Q: What does r2SCAN give for Zr3VC2N2 (space group R3m)?
A: The formation energy is -1.33 eV/atom.

Task: estimate the r2SCAN result for ordered Ti$_{0.75}$Zr$_{0.25}$Si$_{2}$ (space group Cm, no. 8).
Answer: density of states within about 0.4 eV of the Fermi level 0.257 states/eV per atom

Task: estimate the r2SCAN result for Hf$_{2}$VC$_{3}$ (space group P2$_{1}$/m, no. 11).
Answer: volume 11.3 Å³/atom

Q: What does PBEsol give for ordered Mg$_{0.5}$Zn$_{0.5}$O (space group P3m1, no. 156) (-3% axial strain in the [0001] direction)?
A: The volume is 11.7 Å³/atom.

Task: estimate the r2SCAN result for ordered W$_{0.5}$Mo$_{0.5}$O$_{3}$ (space group P4/mmm, no. 123) (under 2.5 GPa).
Answer: change in volume -1.006 %

Task: estimate the PET-OMat-S (machine-learned potential) result for MnFeOS (space group R3m, no. 160) (remark: without LO-TO splitting).
Answer: highest zone-center phonon 347 cm-1

Q: What does r2SCAN give for zinc blende ZnSe?
A: The shear modulus (Hill average) is 29.13 GPa, the Young's modulus (Hill average) is 75.99 GPa, the elastic constant C11 is 90.70 GPa, the elastic constant C12 is 51.67 GPa and the elastic constant C44 is 38.11 GPa.
Experiment gives ZnSe (F-43m) a shear modulus of 29.1 GPa, a Young's modulus of 71 GPa (polycrystal), a C11 of 80.96 GPa (cubic, single crystal, 298 K, constant E), a C12 of 52.4 GPa (zinc blende) and a C44 of 44.1 GPa (298 K).

Task: estimate the LDA result for AgCu$_{5}$Sn$_{2}$ (space group Pm, no. 6) (+0.5% biaxial strain parallel to (001)).
Answer: lattice constant a 4.853 Å, lattice constant b 4.303 Å, lattice constant c 5.444 Å, density 9.687 g/cm³, mean distance to the nearest neighbour 2.597 Å and shortest distance from Sn to its first shell of neighbours 2.655 Å